ordered Si0.5Sn0.5 (Fm-3m, No. 225) by MACE-MPA-0 (machine-learned potential) => mean atomic volume 22.2 Å³ per atom
PtCoNiSi6 (I4mm, No. 107) by MACE-MPA-0 (machine-learned potential) => mean atomic volume 14.2 Å³ per atom
PbHgSe2 (P-6m2, No. 187), at 1 GPa by optB88-vdW => mean atomic volume 33.9 Å³ per atom
ordered NiGe0.25Si0.75 (R3, No. 146) by GGA-PBE => mean atomic volume 12.0 Å³ per atom
Pt4Pd (R-3m, No. 166), -0.8% biaxial strain in the (0001) plane by GGA-PBE => mean atomic volume 15.4 Å³ per atom
ordered Ge2.5Si0.5C (R3m, No. 160), +1% biaxial strain in the (0001) plane by PET-MAD-S 1.6 (machine-learned potential) => mean atomic volume 16.9 Å³ per atom
Mg3Zn2Cd3Te8 (Pm, No. 6) by PET-OMat-S (machine-learned potential) => mean atomic volume 33.9 Å³ per atom
CaCu5-type SrCu5 by GGA-PBEsol => mean atomic volume 15.4 Å³ per atom; vs experiment: volume 16.21 Å³/atom (diffraction)
Bi (Fm-3m, No. 225) by SevenNet-l3i5 (machine-learned potential) => mean atomic volume 31.6 Å³ per atom; vs experiment: Bi (R-3m): volume 35.39 Å³/atom (diffraction)
GeOHCl (Pmm2, No. 25) by SevenNet-0 (machine-learned potential) => mean atomic volume 14.6 Å³ per atom
CuAsF4 (Cmmm, No. 65), at 9 GPa by GGA-PBE => mean atomic volume 12.8 Å³ per atom
Zn2SnSiO6 (R3, No. 146), +2% biaxial strain in the (11-20) plane by rigid-ion Morse (force field) => mean atomic volume 10.1 Å³ per atom
SnGeC8 (R3m) by SevenNet-0 (machine-learned potential) => mean atomic volume 8.0 Å³ per atom
HgSiO3 (R32) by GGA-PBE => mean atomic volume 11.0 Å³ per atom
Mo2S2SeTe (P3m1) by PBE+D3(BJ) => mean atomic volume 19.3 Å³ per atom
ordered Sc0.6In0.4N (R-3m, No. 166), -0.75% biaxial strain in the (0001) plane by MACE-MPA-0+D3(BJ) (machine-learned potential) => mean atomic volume 11.6 Å³ per atom
SiGe (Cm) by GFN1-xTB (tight binding) => mean atomic volume 23.1 Å³ per atom
NiFe (R-3m, No. 166), -1% uniaxial strain along [0001] by GGA-PBEsol => mean atomic volume 10.7 Å³ per atom; vs experiment: unstrained NiFe (P4/mmm): volume 11.49 Å³/atom (diffraction)
Ti5Nb2N7 (C2/m, No. 12), +0.75% biaxial strain in the (010) plane by PET-OMat-S (machine-learned potential) => mean atomic volume 10.1 Å³ per atom
Li2Au3H6 (C2/m, No. 12) by GGA-PBE => mean atomic volume 12.5 Å³ per atom
TaGe (F-43m, No. 216) by GGA-PBEsol => mean atomic volume 24.3 Å³ per atom
GaBiO4 (P3_121, No. 152), -3% biaxial strain in the (0001) plane by SevenNet-l3i5+D3(BJ) (machine-learned potential) => mean atomic volume 14.5 Å³ per atom
MgAl2O4 (Imma) by rigid-ion Morse (force field) => mean atomic volume 9.1 Å³ per atom; vs experiment: MgAl2O4 (Fd-3m): volume 9.45 Å³/atom (diffraction)
MnVN2Br2 (P-6m2, No. 187), -0.75% biaxial strain in the (0001) plane by rev-vdW-DF2 => mean atomic volume 17.0 Å³ per atom
MoReS2Se2 (P3m1, No. 156), at 4.5 GPa by PBE+D3(BJ) => mean atomic volume 16.9 Å³ per atom
ordered AlP0.75Sb0.25 (Amm2, No. 38) by PET-OMAD-S (machine-learned potential) => mean atomic volume 22.4 Å³ per atom
CuPt-ordered In0.5Ga0.5Sb, -1.2% biaxial strain in the (0001) plane by GGA-PBE => mean atomic volume 32.7 Å³ per atom
Ti5S8 (C2/m, No. 12), +2.4% biaxial strain in the (001) plane by GFN1-xTB (tight binding) (remark: doubtful: it relaxed to a cell whose proportions differ from the given one's by over 8%) => mean atomic volume 18.4 Å³ per atom
Pb4SSeTe2 (R3m, No. 160) by GFN1-xTB (tight binding) => mean atomic volume 27.2 Å³ per atom
alpha-quartz SiO2 (P3121) by GGA-PBE => mean atomic volume 13.4 Å³ per atom; vs experiment: volume 12.62 Å³/atom (diffraction)
InSnO3Br (Pmmm, No. 47), +2.4% biaxial strain in the (001) plane by GGA-PBEsol => mean atomic volume 16.5 Å³ per atom
TaMo (Pm-3m, No. 221) by GGA-PBEsol => mean atomic volume 16.3 Å³ per atom